ZnV2O6 (space group C2) ((001) biaxial strain, ε = +1.5%) was studied in r²SCAN (remark: doubtful: it includes the strain energy of another functional's geometry), where its energy relative to the unstrained cell equals 2.132 meV/atom.
GeSi5 (space group P3m1) (+0.75% biaxial strain in the (0001) plane) was studied in HSE06@PBE, where its calculated smallest direct gap equals 1.954 eV.
Li4PCl (space group R-3m) ((0001) biaxial strain, ε = +2%) was studied in r2SCAN0, where its calculated smallest direct gap equals 2.404 eV.
MgAlPO5 (space group P2_1/c) (+1.12% [010]/[001] shear strain) was studied in PET-OMat-S (machine-learned potential) (remark: without LO-TO splitting), where its highest zone-center phonon frequency equals 1140 cm-1.
1T-HfS2 was studied in HSE, where its calculated smallest direct gap equals 2.731 eV.
ordered Sn0.5Ge0.5Se0.5Te0.5 (space group R3m) (+1% strain applied along the [0001] axis) was studied in LDA, where its volume equals 26.1 Å³/atom.
Within LDA, fluorite-type PtSn2 (space group Fm-3m) is found to have a bulk modulus of 114 GPa.
TiNbMo2 (space group Imm2) was studied in PET-OMat-S (machine-learned potential), where its shear modulus (Hill average) equals 49.57 GPa, its Young's modulus (Hill average) equals 136.6 GPa, its Poisson's ratio (Hill average) equals 0.378, its longitudinal speed of sound in a polycrystal equals 5.494 km/s, its transverse speed of sound in a polycrystal equals 2.433 km/s and its elastic Debye temperature equals 321.2 K.
Within r²SCAN, HfSn3S8 (space group R-3m) is found to have a calculated band gap of 1.05 eV.
WP2 (space group P6_3/mmc) was studied in PET-OMAD-S (machine-learned potential), where its volume equals 16.2 Å³/atom. In the lab, WP2 (Cmc21) shows a volume of 14.64 Å³/atom (diffraction).
Within GLLB-SC, HfSiC2 (space group Cm) (+1.2% [001]/[010] shear strain) (remark: doubtful) is found to have a mean electron effective mass of 0.87 m_e.
Within PET-OMAD-S (machine-learned potential), Sc2InGaN4 (space group Pmm2) (+0.5% biaxial strain in the (001) plane) is found to have a volume of 11.2 Å³/atom.
Within PET-MAD-S 1.6 (machine-learned potential), ε-Ag3Sn ((010) biaxial strain, ε = +1.5%) is found to have a volume of 19.1 Å³/atom. As measured, unstrained Ag3Sn (Pmmn) has a volume of 18.49 Å³/atom (diffraction).
Within LDA, hcp Ni (space group P63/mmc) is found to have a net magnetic moment of 0.59 μB/atom. As measured, Ni (fcc, Fm-3m) has a saturation moment per atom of 0.6 μB.
Within PET-OMat-S (machine-learned potential), a sheet of WS2 (+2.4% biaxial strain in its plane) is found to have an energy relative to the unstrained cell of 17.03 meV/atom and a mean in-plane stress, positive in tension of 3.733 N/m.
Within PBE+D3(BJ), WSSe (space group P-6m2) (-3% biaxial strain in the (0001) plane) is found to have a volume of 17.7 Å³/atom.